First-principles data

At the PBEsol level, zinc-blende ZnTe shows a K0 of 51 GPa. In the lab, ZnTe (F-43m) shows a bulk modulus of 51 GPa.